We ran DFT-LDA on a (10-10) slab of Hf2CN [P-3m1] (10.9 Å film) and found that its average nearest-neighbor distance ⟨d_NN⟩ is 2.212 Å, its slab thickness d between the centres of the outermost atoms is 9.548 Å and its shortest nearest-neighbor distance is 2.154 Å. When Nb substituting for Zr in ZrMo2 [I41/amd] (under -0.8% of biaxial strain in the (001) plane, 1 in 8) is calculated with rev-vdW-DF2, the DOS within ~0.4 eV of E_F is 0.645 states/eV per atom. When Al2GaInSb4 [I-42m] is calculated with TPSS (remark: doubtful), the CBM effective mass is 0.12 m₀. We ran PBEsol+U on TiSi4C5 [R3m] and found that its theoretical largest energy gap near the Fermi level is 0.836 eV and its theoretical energy of the lowest unoccupied state relative to the highest occupied state is 0.836 eV. When a (110) slab of CaSr [P4/mmm] (8.6 Å film) is calculated with r2SCAN+D4, the vacuum work function is 2.54 eV. When a (100) slab of AlIn2P2Sb [Imm2] (8.4 Å film) is calculated with HSE06@PBE, the VBM depth below vacuum is 5.29 eV. We ran DFT (PBEsol) on a neutral As monovacancy in InAs (32-atom cell) and found that its avg. 1NN radial relaxation around the defect (+ outward, − inward) is -0.304 Å and its largest displacement of a host atom is 0.304 Å. When a sheet of W2MoS5Se [Cm] (1 layer) is calculated with HSE06@PBE, the theoretical bandgap energy is 2.39 eV. We ran DFT-LDA on the (11-20) surface of GaAlAsSb [P3m1] (6.2 Å film) and found that its theoretical smallest direct gap is 0.864 eV. We ran DFT (PBE) on a (001) slab of BaSi [Cmcm] (10.4 Å film) and found that its specific surface energy is 0.52 J m-2. We ran DFT-LDA on an atomically thin sheet of 1T-IrTe2 (1 layer) and found that its vacuum work function is 5.11 eV. When IrTe2 (P-3m1) is measured, the work function is 5.3 eV (single crystal, (001) face, 298 K, photoemission secondary-electron edge). When Al2Ru3Nb [Cmmm] is calculated with PET-OMat-S (machine-learned potential), the volume per atom is 14.5 Å^3/atom. We ran optB88-vdW on a (110) slab of TaHfC2 [P4/mmm] (9.0 Å film) and found that its vacuum work function is 3.74 eV. When a (100) slab of PdCo [Pmmn] (6.6 Å film) is calculated with DFT (PBEsol), the specific surface energy is 2.13 J m-2. When an atomically thin sheet of SnGeS2Se2 [Cm] (2 layers) is calculated with PBE+D3(BJ), the energy of cleavage is 0.39 J m-2. When an atomically thin sheet of Mo3WO12 [Cm] (2 layers) is calculated with DFT-LDA, the hole conductivity effective mass (directional harmonic mean) is 1.153 m₀.